Calculated properties

| compound | symmetry | theory | remark | result | experiment |
|---|---|---|---|---|---|
| ZrScLaBaO6 | R3, No. 146 | HSE06 hybrid DFT | - | cell volume per atom 14 Å^3/atom | - |
| ReUB4 | P-6, No. 174 | r2SCAN meta-GGA | - | cell volume per atom 10 Å^3/atom | - |
| SnZrO3 | R-3, No. 148 | HSE06 hybrid DFT | - | computed energy band gap 3.2 eV | - |
| Re4Ca4TlNaK2O20 | Pmma, No. 51 | r2SCAN meta-GGA | - | formation energy -2.3 eV per atom | - |
| Ti3O4 | P1, No. 1 | r²SCAN+U | - | cell volume per atom 11 Å^3/atom | - |
| orthorhombic Cu3AsS4 | - | r²SCANh | - | cell volume per atom 18 Å^3/atom | volume = 18.27 Å³/atom (diffraction) |
| Ni5Er6Si5I | P-6m2, No. 187 | r2SCAN meta-GGA | 4f levels left out | computed energy band gap 0.0 eV | - |
| Nb3TlO8 | P2_1/m, No. 11 | r²SCAN+rVV10 | - | total magnetic moment per atom 0.0 Bohr magnetons per atom | - |
| InBiY2O7 | C222_1, No. 20 | r2SCAN meta-GGA | - | calculated density 6.70 g/cm³; cohesion energy 5.41 eV per atom | - |
| LaAsS | Pnma, No. 62 | r2SCAN meta-GGA | - | formation energy -1.9 eV per atom | - |
| BiLi2Cs | P6_3/mmc, No. 194 | r²SCAN+rVV10 | - | shear modulus G 11 GPa; E 26 GPa | - |
| LiGeSi3As4 | Pbam, No. 55 | r²SCAN+rVV10 | - | bulk modulus K 35 GPa | - |